Calculated properties

Calculations on BaHfP2O8 (C2/m) (+1.5% uniaxial strain along [001]) with PBEsol yield a volume per atom of 14.9 Å³ per atom. With PET-OMat-S (machine-learned potential), we obtain for Cs2WO2S2 (C2/c) (-0.75% biaxial strain in the (001) plane) a volume per atom of 31.5 Å³ per atom. With PBEsol, we obtain for HfAgZn (#187) a volume per atom of 17.0 Å³ per atom. Calculations on LaY3In4O12 (#6) with HSE06 yield a volume per atom of 13.2 Å³ per atom. Calculations on Rb3TlCl4 (#139) (-3% biaxial strain in the (100) plane) with PET-OMat-S (machine-learned potential) yield a volume per atom of 35.0 Å³ per atom. Calculations on Li2ThGeSe3S (#6) with PBEsol yield a volume per atom of 22.1 Å³ per atom. Calculations on KHClI (#6) with PBEsol (remark: doubtful) yield a volume per atom of 35.9 Å³ per atom. Calculations on BaSr3Pd (Pm-3m) with LDA (remark: doubtful: the cell isn't fully relaxed) yield a volume per atom of 37.9 Å³ per atom. Calculations on Ir4Ga3Si (#123) with LDA yield a volume per atom of 13.5 Å³ per atom. Calculations on anti-rutile Ti2N with PET-MAD-S 1.6 (machine-learned potential) yield a volume per atom of 12.3 Å³ per atom. Experiment gives it a volume of 12.37 Å³/atom (diffraction). With r2SCAN, we obtain for Ta3MoRu4Au4 (Imm2) a volume per atom of 16.2 Å³ per atom. Calculations on ordered Li0.5K0.5AlS2 (#82) with PBEsol yield a volume per atom of 22.1 Å³ per atom. Calculations on SrLiBi (#109) with r2SCAN+D3(BJ) yield a volume per atom of 29.8 Å³ per atom. With LDA, we obtain for AlIn2P3 (#182) a volume per atom of 18.9 Å³ per atom. Calculations on Li2HgBr2I2 (#1) with HSE03+SOC yield a volume per atom of 34.1 Å³ per atom. Calculations on Ca2HFCl2 (#115) with SevenNet-l3i5+D3(BJ) (machine-learned potential) yield a volume per atom of 16.7 Å³ per atom.